Computed values

With r2SCAN+rVV10, we obtain for AlMgCsF6 [No. 74] a mean atomic volume of 14 Å3/atom. Calculations on W3MnB4 [Pmm2] with r²SCAN yield a shear modulus of elasticity of 207 GPa and an E of 511 GPa. With r2SCAN+rVV10, we obtain for SnZrF6 [No. 67] an E_f of -3.5 eV per atom. Calculations on Al2GeTe [No. 122] (temperature: 600, bands: hse06, doping: 19) with r2SCAN's bands fitted to HSE06's (with spin-orbit coupling) yield a HSE06+SOC band gap of the bands used (negative for band overlap) of 1.40 eV. With r²SCAN, we obtain for InHg7 [No. 225] a mean atomic volume of 27 Å3/atom. Calculations on the AgRh2 (0001) surface [No. 164] with r²SCAN yield a surface energy γ of 1.4 J m-2. With HSE06, we obtain for HfY2O5 [No. 63] a net spin moment of 0.0 μB/atom. With r²SCAN, we obtain for LaNi2Rh3 [P6/mmm] a ρ_calc of 9.75 g/cm³, an energy relative to the most stable decomposition products of 4 meV/atom and a density of states at the Fermi level of 0.94 per eV per atom. With DD-r2SCANH with spin-orbit coupling, we obtain for Ag2BeSiS4 [I-4] an excess of the smallest direct bandgap over the fundamental bandgap at the DD-r2SCANH level of 0.15 eV. As measured, FeS2 (Pnnm) has a bulk modulus of 146.5 GPa (powder, high-pressure X-ray diffraction). Calculations on marcasite ferrous disulfide [No. 58] with r2SCAN+rVV10 yield a compression modulus of 161 GPa. Calculations on Sc5N4 [No. 166] with r²SCAN yield a λ⟨ω²⟩ (r2SCAN, with any SOC correction) of 436 meV² and an ω_log (r2SCAN, with any SOC correction) of 38.3 meV. Calculations on Sn2InLiSe6 [No. 9] with HSEsol yield a mean atomic volume of 30 Å3/atom. With Meep, on r2SCAN, we obtain for Zr2Y2N3 [No. 12] a contrast of the reticle's dense line/space pattern of 99.5 % and a reticle-induced offset in best focus between two pitches of 7.0 nm. Calculations on the ZrTm4N5 (310) surface [No. 87] with r²SCAN yield a work function Φ of 2.0 eV. Calculations on NbAl2 [Pnma] with r²SCAN yield a compression modulus of 139 GPa. Calculations on Ag2CdGeTe4 [I-4] with r2SCAN+rVV10 yield a κL along a at room temperature (BTE, r2SCAN) of 0.85 W/m-K, a b-axis lattice thermal conductivity at room temperature from the Boltzmann transport equation with r2SCAN of 0.85 W/m-K, a c-axis κ_lat at room temperature from first-principles Boltzmann transport (r²SCAN) of 0.80 W/m-K, a phonon mean free path at 50% cumulative lattice thermal conductivity at room temperature (BTE, r2SCAN) of 29.6 nm, a lattice contribution to the thermal conductivity at room temperature (directional average, single isotope per element, r2SCAN + BTE) of 0.84 W/m-K and a 4ph share of heat-carrying phonon scattering at room temperature in vdW-corrected r2SCAN of 28.1 %. Calculations on La2AsI2 [No. 164] with rev-vdW-DF2 yield a mean atomic volume of 36 Å3/atom. With HSE06 with spin-orbit coupling where it matters, at 300 K, we obtain for spinel cadmium thioindate an n-type DOS effective mass md* at the HSE06 level of 0.15 m₀. With AMSET without the carriers' screening of phonons (r2SCAN's bands fitted to HSE06's, with spin-orbit coupling), we obtain for diyttrium tritelluride [No. 70] a relative contribution of polar optical phonons to electron scattering in the pure crystal at 900 K of 96 %, a thermoelectric power factor (PF) anisotropy ratio, best/worst axis, with electron doping optimised for the best axis (AMSET, T = 900 K) of 1.2, a maximum n-type power factor along the best axis at 900 K (AMSET) of 17.9 μW/(cm K²), an electrical conductivity at an electron concentration of 10¹⁹ cm⁻³ and 900 K (AMSET) of 27 S/cm and an AMSET carrier mobility at an n-type doping level of 10¹⁹ cm⁻³ and T = 900 K of 17 cm²/(V s). Calculations on MoMg3O6 [No. 146] with r²SCAN yield a compression modulus of 154 GPa. With HSE06 with spin-orbit coupling, we obtain for CdO [Pm-3m] a ΔkW of the Weyl points nearest EF (HSE06) of 0.00 Å⁻¹ and a log₁₀ of the HSE06 free-electron density n (cm⁻³) at room temperature of 19.5. With r²SCAN, we obtain for AgCaBa [No. 14] a lowest principal plasma energy of 2.17 eV, an ωp,mid/ωp,max (principal values) of 0.87, a fraction of incident solar radiation absorbed by a flat surface of 34 %, a daylight transmittance at a film thickness of 10 nm of 53 %, a plasmonic figure of merit −ε′/ε″ at 633 nm of 1.13 and an optical reflectivity at a wavelength of 633 nm of 68 %. Calculations on AlCo5Sc12 [No. 71] with PBEsol yield a ρ_calc of 4.31 g/cm³, an energy relative to the most stable decomposition products of -5 meV/atom and a density of states at the Fermi level of 0.80 per eV per atom. In experiments on Re2C (P63/mmc), the bulk modulus is 375 GPa (single crystal, single-crystal XRD under compression). Calculations on Re2C [P63/mmc] with r²SCAN yield a compression modulus of 425 GPa.